DFT results

When Zn5Al3CrTa3N12 in #7 is calculated with r2SCAN (remark: the magnetic order is undecided), the net magnetization is 0.17 μ_B/atom. We ran LDA on nickel triphosphide (NiP3) in #204 (compare: mixture) and found that its DFT-LDA atomic volume is 14.18 Å³ per atom and its LDA formation energy is -0.431 eV per atom. When it is measured, the volume is 14.92 Å³/atom (diffraction) and the formation enthalpy is -39.318 kcal/mol (298 K).